Simulation summary

Calculations on Hg<sub>2</sub>ZnS<sub>3</sub> (Cmc2<sub>1</sub>) with hybrid DFT (HSE06) yield a computed E<sub>g</sub>^dir of 1.29 eV.
Calculations on Bi(TeO<sub>3</sub>)I (Pnma) with hybrid DFT (HSE06) yield a computed E<sub>g</sub>^dir of 3.45 eV.
Calculations on Sr<sub>3</sub>SnI<sub>2</sub> (Immm) with hybrid DFT (HSE06) yield a computed E<sub>g</sub>^dir of 0.53 eV and a bandgap calculated with spin–orbit coupling (SOC) of 0.34 eV.
With r²SCAN+rVV10, we obtain for Y2Se3 (C2/m) a computed E<sub>g</sub>^dir of 2.04 eV.
Calculations on CuAlSi2P4 (I-4) with HSE06+D3 yield a computed E<sub>g</sub>^dir of 1.61 eV, a density of 3.14 g/cm3 and a formation energy with respect to competing phases of -10 meV per atom.
Calculations on K<sub>2</sub>BaSiTe<sub>4</sub> (I-42m) with hybrid DFT (HSE06) yield a computed E<sub>g</sub>^dir of 1.81 eV and a bandgap calculated with spin–orbit coupling (SOC) of 1.75 eV.
With hybrid DFT (HSE06), we obtain for Lu<sub>7</sub>BiO<sub>12</sub> (C2/c) a computed E<sub>g</sub>^dir of 3.76 eV and a bandgap calculated with spin–orbit coupling (SOC) of 3.39 eV.
Calculations on Sr2YTaO6 (Fm-3m) with r²SCANh yield a computed E<sub>g</sub>^dir of 4.91 eV and a density of 6.22 g/cm3. When Sr2YTaO6 (P21/c) is measured, the band gap is 4.7 eV (powder, diffuse reflectance).
With hybrid DFT (HSE06), we obtain for MgZnHfO<sub>4</sub> (P4<sub>1</sub>22) a computed E<sub>g</sub>^dir of 5.33 eV.
Calculations on AmSiO4 (I41/amd) with hybrid DFT (HSE06) yield a computed E<sub>g</sub>^dir of 2.03 eV.
With hybrid DFT (HSE06), we obtain for Hf2Pt2AlSb (I-42d) a computed E<sub>g</sub>^dir of 1.35 eV and a bandgap calculated with spin–orbit coupling (SOC) of 1.24 eV.
With hybrid DFT (HSE06), we obtain for Cs<sub>2</sub>NaY<sub>4</sub>CuTa<sub>8</sub>O<sub>28</sub> (C2) a computed E<sub>g</sub>^dir of 3.20 eV, a bandgap calculated with spin–orbit coupling (SOC) of 3.04 eV, a density of 6.74 g/cm3 and a formation energy with respect to competing phases of 63 meV per atom.
With hybrid DFT (HSE06), we obtain for CaSi<sub>4</sub>O<sub>9</sub> (P321) a computed E<sub>g</sub>^dir of 6.65 eV.
Calculations on Er<sub>3</sub>Au<sub>3</sub>Sb<sub>4</sub> (I-43d) with hybrid DFT (HSE06) (remark: 4f levels left out) yield a computed E<sub>g</sub>^dir of 1.16 eV.
Calculations on ilmenite-type lithium metaarsenate with hybrid DFT (HSE06) yield a computed E<sub>g</sub>^dir of 6.07 eV.
With hybrid DFT (HSE06), we obtain for RbSi2P3 (C2/c) a computed E<sub>g</sub>^dir of 1.75 eV.
With hybrid DFT (HSE06), we obtain for SrBeGeO<sub>4</sub> (Cc) a computed E<sub>g</sub>^dir of 5.87 eV.
Calculations on Rb<sub>2</sub>VSe<sub>3</sub> (C2/m) with hybrid DFT (HSE06) yield a computed E<sub>g</sub>^dir of 2.27 eV and a bandgap calculated with spin–orbit coupling (SOC) of 2.24 eV.
Calculations on Ga<sub>3</sub>W<sub>2</sub>Se<sub>7</sub> (P-6) with hybrid DFT (HSE06) yield a computed E<sub>g</sub>^dir of 1.89 eV and a bandgap calculated with spin–orbit coupling (SOC) of 1.53 eV.
Calculations on PbLu<sub>2</sub>S<sub>4</sub> (Pnma) with hybrid DFT (HSE06) yield a computed E<sub>g</sub>^dir of 3.12 eV.
With hybrid DFT (HSE06), we obtain for MoTeO<sub>6</sub> (P-1) a computed E<sub>g</sub>^dir of 3.15 eV.
Calculations on CsLa<sub>2</sub>PS<sub>2</sub> (R-3m) with hybrid DFT (HSE06) yield a computed E<sub>g</sub>^dir of 1.53 eV and a bandgap calculated with spin–orbit coupling (SOC) of 1.16 eV.
With hybrid DFT (HSE06), we obtain for HfTiO4 (Pca21) a computed E<sub>g</sub>^dir of 4.63 eV.
Calculations on Li<sub>5</sub>InTe<sub>3</sub> (Pnma) with hybrid DFT (HSE06) yield a computed E<sub>g</sub>^dir of 2.28 eV and a bandgap calculated with spin–orbit coupling (SOC) of 1.94 eV.
Calculations on beta-SnSe (Cmcm) with hybrid DFT (HSE06) yield a computed E<sub>g</sub>^dir of 0.66 eV and a bandgap calculated with spin–orbit coupling (SOC) of 0.49 eV. As measured, SnSe (layered orthorhombic, Pnma) has a band gap of 0.86 eV (298 K). As measured, SnSe (orthorhombic, Pnma) has a smallest direct gap of 1.2 eV (300 K).
With hybrid DFT (HSE06), we obtain for KBaYH<sub>6</sub> (F-43m) a computed E<sub>g</sub>^dir of 3.48 eV and a bandgap calculated with spin–orbit coupling (SOC) of 3.23 eV.
With hybrid DFT (HSE06), we obtain for ZnSb2O6 (P42/mnm) a computed E<sub>g</sub>^dir of 2.77 eV and a bandgap calculated with spin–orbit coupling (SOC) of 2.77 eV. Experiment gives ZnSb2O6 (P42/mnm) a band gap of 3.35 eV (powder, UV-vis diffuse reflectance).
Calculations on Hf(CN<sub>2</sub>)<sub>2</sub> (hafnium carbodiimide) (P4<sub>2</sub>/mnm) with DFT (r2SCAN) yield a computed E<sub>g</sub>^dir of 2.51 eV.
Calculations on Bi3SbSe6 (Pmc21) with hybrid DFT (HSE06) yield a computed E<sub>g</sub>^dir of 1.37 eV.
With hybrid DFT (HSE06), we obtain for MgGaAlTe<sub>2</sub>Se<sub>2</sub> (C2) a computed E<sub>g</sub>^dir of 2.71 eV and a bandgap calculated with spin–orbit coupling (SOC) of 2.47 eV.
With hybrid DFT (HSE06), we obtain for NdAlO<sub>3</sub> (neodymium aluminum oxide) (I4/mcm) (remark: 4f levels left out) a computed E<sub>g</sub>^dir of 4.76 eV and a bandgap calculated with spin–orbit coupling (SOC) of 4.70 eV.
With DFT (r2SCAN), we obtain for CsNb3O6 (R-3) a computed E<sub>g</sub>^dir of 0.33 eV.